hafnium disulphide (space group Pa3̄) by PBE+D3(BJ) → computed direct gap Eg,dir 0.663 eV
B4 zinc(II) oxide by GW (G₀W₀@PBE) → computed direct gap Eg,dir 2.156 eV; vs measured: band gap 3.37 eV (wurtzite, bulk)
Hf2Se3S, sheet, +0.8% uniaxial strain along a shortest lattice vector by PBE0@PBE → computed direct gap Eg,dir 2.127 eV
GeC (space group P63mc), on the lattice of SiC by GW (G₀W₀@PBE) → computed direct gap Eg,dir 4.859 eV
SnMg₂GeO₆ (space group R3), biaxially strained by +2% in the (112̄0) plane by GW (G₀W₀@PBEsol) → computed direct gap Eg,dir 3.734 eV
Mg2TiGeO6 (space group R3), +1% uniaxial strain along [0001] by HSE06 → computed direct gap Eg,dir 5.129 eV
Mo₄S₅Se₃ (space group P3m1) by HSE06@PBE → computed direct gap Eg,dir 1.896 eV
alpha-sodium azide, pressurized to 3 GPa by GW (G₀W₀@PBE) → computed direct gap Eg,dir 8.221 eV
MoWSe₂Te₂ (space group P3m1), pressurized to 1.5 GPa by HSE06@PBE → computed direct gap Eg,dir 1.810 eV
Sn₄S₂SeTe, free-standing 2D crystal by HSE06 → computed direct gap Eg,dir 1.114 eV
BiMgKH₆ (space group P3m1) by r2SCAN+D3(BJ) → computed direct gap Eg,dir 3.264 eV
TiZrSr₂O₆ (space group I4/m), +1% axial strain in the [001] direction by HSE03 → computed direct gap Eg,dir 3.953 eV
B₂NP (space group P6̄m2), pressurized to 1.5 GPa by HSE06@PBE → computed direct gap Eg,dir 0.667 eV
Ga₄ScYN₆ (space group Cm) by B3LYP → computed direct gap Eg,dir 4.367 eV
rock salt sodium bromide by GW (G₀W₀@LDA) → computed direct gap Eg,dir 6.554 eV; vs measured: band gap 7.1 eV
niobium mononitride (space group I4₁md), -2.25% biaxial strain in (001), no Poisson relaxation by r²SCAN → computed direct gap Eg,dir 1.014 eV